Calculated properties

Q: What does HSE06@PBE give for SnSi3C4 [Amm2]?
A: The computed minimum direct band gap is 2.108 eV.

Task: estimate the PET-OMAD-S (machine-learned potential) result for In5GaAs6 [P31m].
Answer: bulk modulus B 54 GPa

Task: estimate the GGA-PBEsol result for monoclinic AlInO3 [Cm] (+1.6% biaxial strain in the (010) plane, other dimensions held).
Answer: effective mass of electrons 0.25 m_0

Task: estimate the PET-MAD-S 1.6+D3(BJ) (machine-learned potential) result for 2H-CuInO2 [P63/mmc] (-0.8% biaxial strain in the (11-20) plane).
Answer: volume per atom 13.4 Å3/atom
As measured, unstrained CuInO2 (R-3m) has a volume of 13.60 Å³/atom (diffraction).

Task: estimate the r²SCAN result for WMoO6 [Cmmm].
Answer: formation enthalpy -2.11 eV per atom

Task: estimate the LAK result for rhombohedral ordered MnHf0.5Ti0.5O3 [R3].
Answer: largest on-site spin moment 4.392 μB

Task: estimate the GGA-PBE result for rhombohedral In2LuMnNi4 [R-3m] (-0.8% biaxial strain in the (0001) plane).
Answer: net spin moment 0.53 μB per atom

Task: estimate the GGA-PBEsol result for monoclinic HgSe6Zn5 [Pm].
Answer: volume per atom 23.4 Å3/atom

Task: estimate the optB88-vdW result for rhombohedral PdPtTe2 [R3m].
Answer: average DOS within approximately ±0.2 eV of the Fermi level 0.552 states/eV per atom and average Fermi velocity 6.821 10⁵ m/s

Q: What does GGA-PBEsol give for LaYPt4Ga4 [P4mm]?
A: The formation enthalpy is -0.96 eV per atom.

Q: What does CHGNet 0.3.0 (machine-learned potential) give for spinel tricobalt tetraoxide (+4.5% biaxial strain in the (001) plane, other dimensions held) (remark: without LO-TO splitting)?
A: The highest optical phonon frequency at Γ is 387 cm-1.
Experimentally, unstrained Co3O4 (spinel, Fd-3m) has a highest zone-centre phonon of 697 cm⁻¹ (powder, Raman).

Q: What does GGA-PBEsol give for YGe3 [Cmcm] (-1% biaxial strain in the (001) plane)?
A: The average DOS within approximately ±0.2 eV of the Fermi level is 0.316 states/eV per atom, the ΔE vs. the undeformed cell is 1.850 meV atom⁻¹ and the ⟨σ∥⟩ (tension positive) is -1.478 GPa.